Calculated properties

TaOs2Al [Fm-3m, cubic], gallium substituting for aluminum, 1 in 8 by PBEsol => substitution energy 0.90 eV
Au4In7Sb [Amm2, orthorhombic], neutral indium vacancy (site 2 of 5), 24-atom cell, from the pure elements by vdW-DF-cx (remark: doubtful: it includes the strain energy of another functional's geometry) => defect formation energy 1.08 eV
HfZrTi6Si8 [Cmmm] by MACE-MPA-0 (machine-learned potential) => energy of formation -0.52 eV per atom
Bi2O2BrCl [Imma], sheet, 2 layers by r2SCAN+D3(BJ) => electron affinity 4.70 eV
In2Al8P5Sb4As [Cm, monoclinic] by r2SCAN => energy of formation -0.43 eV per atom
beta-MgCl2, neutral lithium at an interstitial site, 27-atom cell, Mg-rich by MACE-MPA-0+D3(BJ) (machine-learned potential) => defect formation energy -1.26 eV
Nd2SbO2 [I4/mmm, tetragonal], (101) slab, 3.8 Å film by PBE => net moment 1.17 μB per atom
YAlN2 [R-3m, rhombohedral], mercury substituting for yttrium, 1 in 7 by PBE0 (remark: doubtful) => net spin moment of the cell 0.247 μB, largest spin moment on one atom 0.020 μB
AlScO3 [C2/m, monoclinic] by PBE => volume 11.5 Å³ per atom [measured: AlScO3 (Pnma): volume 9.30 Å³/atom (293 K, diffraction)]
orthorhombic PtSi, (100) slab, 8.4 Å film by PBEsol => work function 4.99 eV [measured: PtSi (Pnma): work function 5.4 eV (300 K)]
ScInGaN3 [P3m1, trigonal], (11-20) slab, 4.8 Å film by PBEsol => surface energy 2.22 J/m²
ordered Sn0.5Si0.5O2 [P-42_1m, tetragonal], neutral silicon vacancy, 24-atom cell, from the pure elements by SevenNet-0 (machine-learned potential) => defect formation energy 12.97 eV